Calculated properties

Ag2CuAl (space group P4mm) was studied in PET-MAD-S 1.6 (machine-learned potential) (remark: doubtful: it relaxed to a cell whose proportions differ from the given one's by over 8%), where its Hill-averaged shear modulus GH equals 32.99 GPa, its isotropic Young's modulus in the Voigt–Reuss–Hill (VRH) scheme equals 88.96 GPa, its C11 equals 140.8 GPa, its C12 equals 70.38 GPa, its C13 equals 91.95 GPa and its C33 equals 99.35 GPa.
Within PET-OMat-S (machine-learned potential), AlSc2In3N6 (space group P3m1) is found to have a Hill-averaged shear modulus GH of 100.5 GPa, an isotropic Young's modulus in the Voigt–Reuss–Hill (VRH) scheme of 254.0 GPa, a C11 of 335.9 GPa, a C12 of 119.8 GPa, a C13 of 86.10 GPa and a C33 of 359.6 GPa.
NaFeI4 (space group I-4) was studied in MACE-MPA-0 (machine-learned potential) (remark: not the ground state; doubtful: it relaxed to a cell whose proportions differ from the given one's by over 8%), where its Hill-averaged shear modulus GH equals 2.83 GPa, its isotropic Young's modulus in the Voigt–Reuss–Hill (VRH) scheme equals 7.22 GPa, its C11 equals 7.69 GPa, its C12 equals 3.14 GPa, its C13 equals 4.46 GPa and its C33 equals 9.97 GPa.
Within PET-OMAD-S (machine-learned potential), ScVB4 (space group P6/mmm) is found to have a Hill-averaged shear modulus GH of 215.8 GPa, an isotropic Young's modulus in the Voigt–Reuss–Hill (VRH) scheme of 485.6 GPa, a C11 of 559.1 GPa, a C12 of 55.70 GPa, a C13 of 94.07 GPa and a C33 of 363.4 GPa.
PtPdSn (space group C2/m) was studied in PET-OMat-S (machine-learned potential), where its Hill-averaged shear modulus GH equals 36.72 GPa, its isotropic Young's modulus in the Voigt–Reuss–Hill (VRH) scheme equals 100.9 GPa, its Poisson's ratio from the Hill-averaged bulk and shear moduli equals 0.374, its vL (polycrystal) equals 3.709 km s⁻¹, its shear sound speed (polycrystalline) equals 1.666 km s⁻¹ and its elastic Debye temperature θD equals 215.2 K.
Within r²SCAN, Pb4Se3S (space group Cm) is found to have a Hill-averaged shear modulus GH of 3.97 GPa, an isotropic Young's modulus in the Voigt–Reuss–Hill (VRH) scheme of 10.46 GPa, a Poisson's ratio from the Hill-averaged bulk and shear moduli of 0.316, a vL (polycrystal) of 1.554 km s⁻¹ and a shear sound speed (polycrystalline) of 0.806 km s⁻¹.
CdZnSi2Sb3P (space group P1) was studied in SevenNet-l3i5 (machine-learned potential), where its Hill-averaged shear modulus GH equals 18.22 GPa, its isotropic Young's modulus in the Voigt–Reuss–Hill (VRH) scheme equals 48.43 GPa, its maximum zone-centre phonon frequency ω_max of the modelled cell equals 415.8 cm⁻¹, its E_mix (ref. CdZnSi2P4 and CdZnSi2Sb4, both I-4) equals 19.32 meV per atom, its Poisson's ratio from the Hill-averaged bulk and shear moduli equals 0.329 and its vL (polycrystal) equals 3.831 km s⁻¹.
Within PET-OMAD-S (machine-learned potential), In3AlAs2Sb2 (space group Fmm2) is found to have a Hill-averaged shear modulus GH of 22.70 GPa, an isotropic Young's modulus in the Voigt–Reuss–Hill (VRH) scheme of 59.07 GPa, a Poisson's ratio from the Hill-averaged bulk and shear moduli of 0.301, a calculated Vickers hardness (empirical relation) of 3.428 GPa, a vL (polycrystal) of 3.871 km s⁻¹ and a shear sound speed (polycrystalline) of 2.066 km s⁻¹.
Mo3Ir2Cu3 (space group Amm2) was studied in PET-MAD-S 1.6 (machine-learned potential), where its Hill-averaged shear modulus GH equals 45.94 GPa, its isotropic Young's modulus in the Voigt–Reuss–Hill (VRH) scheme equals 128.2 GPa, its Poisson's ratio from the Hill-averaged bulk and shear moduli equals 0.395, its vL (polycrystal) equals 4.545 km s⁻¹, its shear sound speed (polycrystalline) equals 1.894 km s⁻¹ and its elastic Debye temperature θD equals 264.8 K.
Within PET-OMAD-S (machine-learned potential), ZnPbP2 (space group I-42d) is found to have a Hill-averaged shear modulus GH of 29.59 GPa, an isotropic Young's modulus in the Voigt–Reuss–Hill (VRH) scheme of 76.42 GPa, a C11 of 85.00 GPa, a C12 of 47.97 GPa, a C13 of 48.48 GPa and a C33 of 89.31 GPa.
Ag2AuIn (space group P4/mmm) was studied in PET-OMAD-S (machine-learned potential), where its Hill-averaged shear modulus GH equals 22.94 GPa, its isotropic Young's modulus in the Voigt–Reuss–Hill (VRH) scheme equals 63.94 GPa, its C11 equals 124.2 GPa, its C12 equals 98.56 GPa, its C13 equals 84.32 GPa and its C33 equals 122.3 GPa.
Within GFN1-xTB (tight binding), InGa5As6 (space group P3m1) is found to have a Hill-averaged shear modulus GH of 26.94 GPa, an isotropic Young's modulus in the Voigt–Reuss–Hill (VRH) scheme of 70.11 GPa, a C11 of 97.03 GPa, a C12 of 42.24 GPa, a C13 of 31.75 GPa and a C33 of 124.4 GPa.
AgCdCl3 (space group C2/m) was studied in PBEsol, where its Hill-averaged shear modulus GH equals 8.16 GPa, its isotropic Young's modulus in the Voigt–Reuss–Hill (VRH) scheme equals 22.18 GPa, its Poisson's ratio from the Hill-averaged bulk and shear moduli equals 0.360, its vL (polycrystal) equals 2.869 km s⁻¹, its shear sound speed (polycrystalline) equals 1.343 km s⁻¹ and its elastic Debye temperature θD equals 156.1 K.
Ba2ZrTiSe6 (space group Fm-3m) was studied in PBEsol, where its Hill-averaged shear modulus GH equals 29.99 GPa, its isotropic Young's modulus in the Voigt–Reuss–Hill (VRH) scheme equals 78.18 GPa, its C11 equals 117.8 GPa, its C12 equals 40.69 GPa, its C44 equals 25.33 GPa and its Poisson's ratio from the Hill-averaged bulk and shear moduli equals 0.304.
Within PET-MAD-S 1.6 (machine-learned potential), HfNb2Mo3 (space group Amm2) is found to have a Hill-averaged shear modulus GH of 63.34 GPa, an isotropic Young's modulus in the Voigt–Reuss–Hill (VRH) scheme of 167.0 GPa, a Poisson's ratio from the Hill-averaged bulk and shear moduli of 0.318, a vL (polycrystal) of 4.769 km s⁻¹, a shear sound speed (polycrystalline) of 2.463 km s⁻¹ and an elastic Debye temperature θD of 317.5 K.
Within PBEsol, MgCd2Zn5Te8 (space group P3m1) is found to have a Hill-averaged shear modulus GH of 17.99 GPa, an isotropic Young's modulus in the Voigt–Reuss–Hill (VRH) scheme of 47.62 GPa, a C11 of 69.75 GPa, a C12 of 33.84 GPa and a C13 of 27.62 GPa.
SnAu2Sb (space group Pm) was studied in SevenNet-0 (machine-learned potential), where its Hill-averaged shear modulus GH equals 8.30 GPa, its isotropic Young's modulus in the Voigt–Reuss–Hill (VRH) scheme equals 24.01 GPa, its Poisson's ratio from the Hill-averaged bulk and shear moduli equals 0.446, its vL (polycrystal) equals 2.740 km s⁻¹, its shear sound speed (polycrystalline) equals 0.854 km s⁻¹ and its elastic Debye temperature θD equals 101.6 K.
Hf3TiC2N2 (space group Cmmm) was studied in PET-OMat-S (machine-learned potential), where its Hill-averaged shear modulus GH equals 174.7 GPa, its isotropic Young's modulus in the Voigt–Reuss–Hill (VRH) scheme equals 422.8 GPa, its Poisson's ratio from the Hill-averaged bulk and shear moduli equals 0.210, its vL (polycrystal) equals 6.481 km s⁻¹, its shear sound speed (polycrystalline) equals 3.926 km s⁻¹ and its elastic Debye temperature θD equals 570.0 K.
Within PET-OMAD-S (machine-learned potential), BaVSbO6 (space group P312) is found to have a Hill-averaged shear modulus GH of 36.38 GPa, an isotropic Young's modulus in the Voigt–Reuss–Hill (VRH) scheme of 96.23 GPa, a C11 of 196.4 GPa, a C12 of 104.3 GPa, a C13 of 50.01 GPa and a C33 of 94.80 GPa.
Within MACE-MPA-0 (machine-learned potential), Hf5Ni (space group P4/mmm) is found to have a Hill-averaged shear modulus GH of 37.74 GPa, an isotropic Young's modulus in the Voigt–Reuss–Hill (VRH) scheme of 101.5 GPa, a C11 of 184.4 GPa, a C12 of 65.50 GPa, a C13 of 92.02 GPa and a C33 of 123.7 GPa.
Within r²SCAN, PbSe (space group P63/mmc) is found to have a Hill-averaged shear modulus GH of 24.91 GPa, an isotropic Young's modulus in the Voigt–Reuss–Hill (VRH) scheme of 64.14 GPa, a C11 of 68.80 GPa, a C12 of 34.40 GPa, a C13 of 38.90 GPa and a C33 of 98.55 GPa. Experimentally, PbSe (Fm-3m) has a shear modulus of 26.2 GPa (isotropic average of measured elastic constants) and a Young's modulus of 65.2 GPa (300 K, from measured sound speeds, ultrasonic pulse-echo).
Rb2AuBr (space group R-3m) was studied in PBEsol, where its Hill-averaged shear modulus GH equals 5.84 GPa, its isotropic Young's modulus in the Voigt–Reuss–Hill (VRH) scheme equals 15.13 GPa, its C11 equals 19.58 GPa, its C12 equals 6.75 GPa and its C13 equals 10.37 GPa.
Sr2LaNbO6 (space group R-3) was studied in MACE-MPA-0+D3(BJ) (machine-learned potential), where its Hill-averaged shear modulus GH equals 46.71 GPa, its isotropic Young's modulus in the Voigt–Reuss–Hill (VRH) scheme equals 124.1 GPa, its C11 equals 220.0 GPa, its C12 equals 107.7 GPa, its C13 equals 68.11 GPa and its C33 equals 174.8 GPa.
Within r²SCAN, Y2TeH4 (space group R-3m) is found to have a Hill-averaged shear modulus GH of 56.42 GPa, an isotropic Young's modulus in the Voigt–Reuss–Hill (VRH) scheme of 136.3 GPa, a C11 of 166.7 GPa, a C12 of 39.52 GPa and a C13 of 28.69 GPa.
Within MACE-MPA-0 (machine-learned potential), LaAuCuGa (space group R3m) is found to have a Hill-averaged shear modulus GH of 24.89 GPa, an isotropic Young's modulus in the Voigt–Reuss–Hill (VRH) scheme of 67.00 GPa, a C11 of 112.8 GPa, a C12 of 58.69 GPa, a C13 of 56.36 GPa and a C33 of 89.00 GPa.
Within PBEsol, HgPbSn2S3Se (space group Pm) is found to have a Hill-averaged shear modulus GH of 18.24 GPa, an isotropic Young's modulus in the Voigt–Reuss–Hill (VRH) scheme of 46.44 GPa, a Poisson's ratio from the Hill-averaged bulk and shear moduli of 0.273, a vL (polycrystal) of 2.900 km s⁻¹, a shear sound speed (polycrystalline) of 1.621 km s⁻¹ and an elastic Debye temperature θD of 184.9 K.
Within PET-MAD-S 1.6+D3(BJ) (machine-learned potential), Na4Be4AsP3 (space group Imm2) is found to have a Hill-averaged shear modulus GH of 52.42 GPa, an isotropic Young's modulus in the Voigt–Reuss–Hill (VRH) scheme of 119.9 GPa, a maximum zone-centre phonon frequency ω_max of the modelled cell of 675.6 cm⁻¹, an E_mix (ref. NaBeP and NaBeAs, both P63/mmc) of 3.486 meV per atom, a Poisson's ratio from the Hill-averaged bulk and shear moduli of 0.143 and a vL (polycrystal) of 7.197 km s⁻¹.
ZnN6 (space group C2) was studied in PET-OMat-S (machine-learned potential), where its Hill-averaged shear modulus GH equals 5.75 GPa, its isotropic Young's modulus in the Voigt–Reuss–Hill (VRH) scheme equals 15.05 GPa, its Poisson's ratio from the Hill-averaged bulk and shear moduli equals 0.308, its vL (polycrystal) equals 3.006 km s⁻¹, its shear sound speed (polycrystalline) equals 1.583 km s⁻¹ and its elastic Debye temperature θD equals 211.6 K.
half-Heusler LiMgSb (space group F-43m) was studied in PET-OMAD-S (machine-learned potential), where its Hill-averaged shear modulus GH equals 24.63 GPa, its isotropic Young's modulus in the Voigt–Reuss–Hill (VRH) scheme equals 60.50 GPa, its C11 equals 64.29 GPa, its C12 equals 23.55 GPa, its C44 equals 27.96 GPa and its Poisson's ratio from the Hill-averaged bulk and shear moduli equals 0.228.
Sc2Ni8AlIn (space group Immm) was studied in MACE-MPA-0 (machine-learned potential), where its Hill-averaged shear modulus GH equals 58.55 GPa, its isotropic Young's modulus in the Voigt–Reuss–Hill (VRH) scheme equals 152.8 GPa, its maximum zone-centre phonon frequency ω_max of the modelled cell equals 417.9 cm⁻¹, its E_mix (ref. ScNi4Al and ScNi4In, both Cmmm) equals -2.141 meV per atom, its Poisson's ratio from the Hill-averaged bulk and shear moduli equals 0.305 and its vL (polycrystal) equals 5.488 km s⁻¹.
InGa3Sb4 (space group Amm2) was studied in PBEsol, where its Hill-averaged shear modulus GH equals 25.93 GPa, its isotropic Young's modulus in the Voigt–Reuss–Hill (VRH) scheme equals 66.02 GPa, its Poisson's ratio from the Hill-averaged bulk and shear moduli equals 0.273, its calculated Vickers hardness (empirical relation) equals 3.915 GPa, its vL (polycrystal) equals 3.852 km s⁻¹ and its shear sound speed (polycrystalline) equals 2.152 km s⁻¹.
Within PET-OMat-S+D3(BJ) (machine-learned potential), Ga4BSb5 (space group I-4m2) is found to have a Hill-averaged shear modulus GH of 32.16 GPa, an isotropic Young's modulus in the Voigt–Reuss–Hill (VRH) scheme of 81.53 GPa, a C11 of 106.9 GPa, a C12 of 25.92 GPa, a C13 of 42.01 GPa and a C33 of 92.32 GPa.